When HgCl2 (Pnma) is measured, the optical gap is 4.45 eV (300 K, optical absorption edge). Within HSE, mercury dichloride (HgCl<sub>2</sub>) in Pnma is found to have a calculated least direct gap of 4.17 eV.